DFT results

1. AgCuN2 (C2/m): PBEsol+DMFT calculated electronic band gap 0.00 eV
2. HfSn2PtS8 (C2/m): DFT (LDA) calculated electronic band gap 0.51 eV
3. BaCrF6 (R-3m), biaxially strained by +0.5% in the (0001) plane: DFT-r2SCAN (remark: doubtful: the run may have ended in a false, metastable or unconverged electronic or spin state) calculated electronic band gap 0.00 eV
4. Ag2Tl2S3Se (C2): optB88-vdW calculated electronic band gap 0.00 eV
5. Hf2ZnN (R-3m): mBEEF calculated electronic band gap 0.00 eV
6. HgGa2Se4 (P-42m): B1WC calculated electronic band gap 1.67 eV [experimental value: HgGa2Se4 (I-4): band gap = 1.95 eV]
7. BeZnSn2As4 (I-42m): rSCAN calculated electronic band gap 0.46 eV
8. BaCaBiTaO6 (Cm): DFT-HSE06 calculated electronic band gap 3.75 eV